First-principles data

We ran G0W0 with spin-orbit coupling on KAsClF₃ (space group Pbca, No. 61) and found that its calculated energy gap is 7.97 eV.

We ran HSE06 on HoP5 (space group P21/m) (remark: 4f levels left out) and found that its calculated energy gap is 0.67 eV.

When Sc₄Ni₃Ru (space group P4/mmm, No. 123) is calculated with r2SCAN, the calculated energy gap is 0.00 eV.

When Mg2P2Se6 (space group R-3) is calculated with DD-r2SCANH with spin-orbit coupling, the calculated energy gap is 3.29 eV.

We ran QSGW on pentafluorophosphorane (space group P6₃/mmc, No. 194) and found that its calculated energy gap is 15.65 eV.

We ran DD-RSH-CAM with spin-orbit coupling on Sr5Mo2N7 (space group P-1) and found that its calculated energy gap is 2.68 eV.

We ran HSE06 on CaAgSeF (space group P4/nmm, No. 129) and found that its calculated energy gap is 2.11 eV.

When RuTeSe (space group P2₁3, No. 198) is calculated with G0W0 with spin-orbit coupling, the calculated energy gap is 0.51 eV.

We ran HSE06 on Cd₂Si₂As₃P (space group C2, No. 5) and found that its calculated energy gap is 1.73 eV.

When lithium titanosilicate (space group P4/nmm, No. 129) is calculated with HSE06, the calculated energy gap is 5.25 eV.

When GaAlN2 (space group P3m1) is calculated with DD-RSH-CAM with spin-orbit coupling, the calculated energy gap is 4.91 eV.

When α-BaZn₂As₂ (space group Pnma, No. 62) is calculated with r2SCAN, the calculated energy gap is 0.52 eV. Experiment gives BaZn2As2 (tetragonal ThCr2Si2-type (beta), I4/mmm) a band gap of 0.23 eV (ceramic, four-probe dc conductivity).

When CuZr₇O₁₆ (space group P1, No. 1) is calculated with PBE0, the calculated energy gap is 3.01 eV.

When zinc-blende boron monophosphide (space group F-43m, No. 216) is calculated with HSE06, the calculated energy gap is 1.95 eV. Measurements on it find a band gap of 2.0 eV (300 K).

We ran r2SCAN+U on zinc-blende strontium monoxide and found that its calculated energy gap is 2.89 eV. When SrO (Fm-3m) is measured, the band gap is 5.8 eV.

We ran HSE06 on BiInO₄ (space group P2/c, No. 13) and found that its calculated energy gap is 1.27 eV.

We ran DD-r2SCANH with spin-orbit coupling on Ba₃Bi₂O₈ (space group R-3m, No. 166) and found that its calculated energy gap is 3.93 eV.

When Y₃Mg₃N (space group Fd-3m, No. 227) is calculated with r2SCAN, the calculated energy gap is 0.00 eV.

When cadmium pyroborate (space group P-1, No. 2) is calculated with HSE06, the calculated energy gap is 4.36 eV.

When KInTe2 (space group I-42d) is calculated with HSE06, the calculated energy gap is 1.86 eV.

When KSrBiWO₆ (space group P4₂/nnm, No. 134) is calculated with HSE06, the calculated energy gap is 2.82 eV.

We ran HSE06 on BaMg₂O₃ (space group Cmc2₁, No. 36) and found that its calculated energy gap is 5.09 eV.

We ran r2SCAN+rVV10 on BaZn₅ (space group Cmcm, No. 63) and found that its calculated energy gap is 0.00 eV.

We ran HSE06 on ZnBe₂Te₃ (space group Imm2, No. 44) and found that its calculated energy gap is 2.67 eV.